Calculated properties

Crystal	Symmetry	Case	Functional	Remark	Result	lab value
C16H6F4N2O2	P21/c	at a pressure of 6 GPa	r2SCAN+D3(BJ)	-	lowest zone-center optical phonon frequency (negative if imaginary) 61.68 cm⁻¹	-
tetrafluoromethane	Cmc21	-	rev-vdW-DF2	-	V/N 14 A^3/atom	CF4 (C2/c): volume = 13.28 Å³/atom (diffraction)
Pd5FeSb	P4/mmm	-	HSE06	-	magnetic moment 0.0 μB/atom	-
CrLiTe2	P-3m1	up-up-down spin configuration	r²SCAN	-	largest atomic spin magnetic moment 3.046 Bohr magnetons; energy relative to the ferromagnetically initialized state -1.974 meV per Cr atom	CrLiTe2 (P-3m1): ordered moment = 3.09 μB (for Cr, 1.8 K, neutron powder diffraction)
LiScNiSi	F-43m	-	HSE06	-	Poisson's ratio (Hill) 0.214; vL (polycrystal) 7.215 km/s; transverse elastic wave velocity in the polycrystal 4.350 km/s; Debye temperature from elastic constants 607.8 K	-
SnRhIrSc3	I4/mmm	-	optB88-vdW	-	average DOS within approximately ±0.4 eV of the Fermi level 0.536 states/eV per atom	-
calcium metaniobate	C2/m	-	LDA	-	directionally averaged hole effective mass (harmonic mean) 1.250 m_e	-
Cd2Mg2CsAs3	Pmmm	-	PET-MAD-S 1.6 (machine-learned potential)	-	modulus of rigidity (Hill average) 20.55 GPa; polycrystalline Young's modulus (Hill) 50.71 GPa; Poisson's ratio (Hill) 0.234; vL (polycrystal) 3.511 km/s; transverse elastic wave velocity in the polycrystal 2.069 km/s; Debye temperature from elastic constants 226.7 K	-
ZnMgO2	Cm	-	r2SCAN+D3(BJ)	doubtful: it includes the strain energy of another functional's geometry	heat of formation -2.3 eV atom⁻¹	-
Bi2Zn2TlRb	P-3m1	-	r²SCAN	-	average DOS within approximately ±0.2 eV of the Fermi level 0.074 states/eV per atom; modulus of rigidity (Hill average) 14.71 GPa; polycrystalline Young's modulus (Hill) 36.97 GPa; C11 64.65 GPa; C12 27.21 GPa; C13 12.76 GPa	-
SnZnY	P63/mmc	-	r2SCAN+SOC	-	average DOS within approximately ±0.4 eV of the Fermi level 0.174 states/eV per atom	-
Hf5C4O	R-3m	under uniaxial strain of -3% in the [11-20] direction	SOGGA	-	average DOS within approximately ±0.2 eV of the Fermi level 0.279 states/eV per atom	-
SnK2MgS4	P-42m	at the lattice parameters of MgAg2SnS4	HSE06	doubtful	directionally averaged hole effective mass (harmonic mean) 2.053 m_e	-
C2N2Se3	Pnma	-	PBEsol+D3(BJ)	doubtful: it includes the strain energy of another functional's geometry	heat of formation 0.6 eV atom⁻¹	-
V5Ta4	I4/mmm	-	PBEsol	-	V/N 15 A^3/atom	-
CsCuF6	R-3	on the lattice of CsAuF6	HSE06	-	mean nearest-neighbour distance 1.946 Å; average of the 6 shortest interatomic distances from the Cu site 1.754 Å	-